- BaZnLa<sub>2</sub>O<sub>5</sub> (Immm): HSE06 calculated band-gap energy 3.55 eV [experiment: BaZnLa2O5 (I4/mcm): optical gap 4.7 eV (roughly, from a Tauc plot for an indirect gap, at an unstated temperature, by diffuse reflectance, on a powder)]
- LaPdGaN (P4/nmm): HSE06 calculated band-gap energy 0.00 eV
- Al<sub>3</sub>AsSb<sub>2</sub> (P3m1), under biaxial strain of -0.8% in the (0001) plane: WC calculated band-gap energy 0.40 eV
- MgPb<sub>3</sub>Sn<sub>2</sub>Se<sub>6</sub> (P3m1), under +1.8% shear between [11-20] and [1-100]: r2SCAN calculated band-gap energy 0.15 eV
- K<sub>2</sub>Al<sub>2</sub>Se<sub>3</sub>Te (C2): DD-r²SCANH calculated band-gap energy 4.37 eV
- LaBiAl<sub>2</sub>O<sub>6</sub> (Imm2), uniaxial strain ε = +3% along [100]: PBEsol (remark: doubtful: this method may have relaxed the cell to another structure than the given one) calculated band-gap energy 2.90 eV
- MgAl2HfN4 (P2/m): HSE06 calculated band-gap energy 1.92 eV
- gallium vanadate (I-4): HSE06 calculated band-gap energy 5.30 eV
- In2TeSe (Cm): HSE06+D3 calculated band-gap energy 1.12 eV
- Mg<sub>2</sub>Zn<sub>3</sub>S<sub>2</sub>Te<sub>3</sub> (R3m): r²SCAN+SOC calculated band-gap energy 0.85 eV
- SnPtGe (F-43m), same cell size and shape as SnCoGe: revTPSS calculated band-gap energy 0.00 eV
- CsRbK<sub>2</sub>Au<sub>2</sub>P<sub>2</sub> (Pm): DD-PBE0 calculated band-gap energy 1.70 eV